DFT results

Ba2Au2CS (P-6m2); r2SCAN; volume: 24 Å³/atom
Si2CGe (P3m1), P = 4 GPa; PBEsol; relative volume variation: -3.753 %
TiCdPAs (R3m), (0001)-plane biaxial strain: +2%; PBEsol; a-axis length: 4.281 Å; c: 18.35 Å; ρ: 4.554 g/cm³; average nearest-neighbor distance ⟨dNN⟩: 2.401 Å; smallest first-neighbour distance of arsenic: 2.525 Å; longest As bond length in the first coordination shell: 2.732 Å
rock-salt LaAs (Fm-3m); PET-OMAD-S (machine-learned potential); volume: 29 Å³/atom; vs measured: volume 28.72 Å³/atom (diffraction)
TiNbTaN3 (Amm2), cell parameters taken from TaNbVN3; PBEsol; theoretical energy gap: 0.0 eV
Al6Sb5As (Pm), under uniaxial strain of +1.5% in the [100] direction; PBEsol; a-axis length: 7.565 Å; b-axis length: 4.288 Å; c: 10.50 Å; ρ: 4.121 g/cm³; average nearest-neighbor distance ⟨dNN⟩: 2.608 Å; smallest first-neighbour distance of aluminum: 2.487 Å
SnMnAg2S4 (I-42m), (001)-plane biaxial strain: -1%; PBEsol; largest local magnetic moment (spin contribution): 4.073 μB; elastic strain energy: 0.752 meV atom⁻¹; mean in-plane normal stress in the tension-positive convention: -0.499 GPa
GaInAu2O4 (C2/m); vdW-DF; theoretical energy gap: 0.0 eV
zircon-type ScPO4; PBEsol; a-axis length: 6.585 Å; c: 5.787 Å; ρ: 3.704 g/cm³; average nearest-neighbor distance ⟨dNN⟩: 1.646 Å; smallest first-neighbour distance of scandium: 2.152 Å; longest Sc bond length in the first coordination shell: 2.251 Å; vs measured: a = 6.573, c = 5.792 Å (powder X-ray diffraction), density 3.7 g/cm³ (tetragonal)
Ni7Pd2Fe2Mn (P4mm), (001)-plane biaxial strain: -1%; PBEsol; volume: 11 Å³/atom
CrCoCl4 (Cmmm), at 2 GPa; LDA; DOS within ~0.2 eV of EF: 0.690 states/eV per atom; DOS spin polarization near EF: 99.99 %; largest local magnetic moment (spin contribution): 3.005 μB
alpha-PbO; HSE06; theoretical energy gap: 1.9 eV; vs measured: band gap 1.9 eV (tetragonal alpha-PbO, optical measurement)